First-principles data

Formula & Symmetry & Functional & Result & measured \\
\hline
rhombohedral potassium iodate & R3m & r²SCAN+D4 & a 6.218 angstrom; lattice parameter c 7.849 angstrom & - \\
Li$_6$Rb$_5$B$_{11}$O$_{22}$ & C2 & DFT (PBE) & a 11.833 angstrom; unit-cell parameter b 7.184 angstrom; lattice parameter c 14.026 angstrom; lattice angle β 107.87 degrees & - \\
sphalerite (zinc sulfide) & - & r²SCANh & a 5.391 angstrom & a = 5.41 Å (quoted from Landolt-Börnstein) \\
Eu$_2$W$_3$O$_{12}$ (europium(III) tungstate) & C2/c & r²SCAN+rVV10 & a 7.625 angstrom; unit-cell parameter b 11.312 angstrom; lattice parameter c 11.439 angstrom; lattice angle β 109.30 degrees & - \\
CdSiO$_3$ (cadmium metasilicate) & P2$_1$/c & revPBE & a 7.107 angstrom; unit-cell parameter b 7.439 angstrom; lattice parameter c 15.560 angstrom; lattice angle β 95.39 degrees & a = 6.946, b = 7.256, c = 15.07 Å (on the paper's own axes) \\
Cs$_2$CrO$_4$ (cesium chromate) & Pnma & DFT (r2SCAN) & a 8.453 angstrom; lattice parameter c 11.204 angstrom & a = 8.363, b = 6.226, c = 11.135 Å (diffraction, on the paper's own axes) \\
skutterudite rhodium triarsenide & - & DFT (PBEsol) & a 8.455 angstrom & a = 8.443 Å (skutterudite, 298 K) \\
orthorhombic zinc monoarsenide & - & vdW-DF-cx & a 5.661 angstrom; unit-cell parameter b 7.224 angstrom; lattice parameter c 7.512 angstrom & a = 5.679, b = 7.277, c = 7.559 Å (powder, X-ray diffraction, on the paper's own axes) \\
CeN (cerium nitride) & Fm$\bar{3}$m & revTPSS & a 5.027 angstrom & a = 5.011 Å (NaCl type) \\
AlBr3 & P21/c & OFR2 & a 7.394 angstrom; unit-cell parameter b 6.972 angstrom; lattice parameter c 10.124 angstrom; lattice angle β 96.67 degrees & - \\
Mg$_2$Pb (magnesium plumbide) & Fm$\bar{3}$m & vdW-DF-cx & a 6.858 angstrom & a = 6.84 Å (fluorite type) \\
RbBO$_2$ (rubidium metaborate) & R$\bar{3}$c & revTPSS & a 13.209 angstrom; lattice parameter c 7.985 angstrom & a = 13.21, c = 7.78 Å \\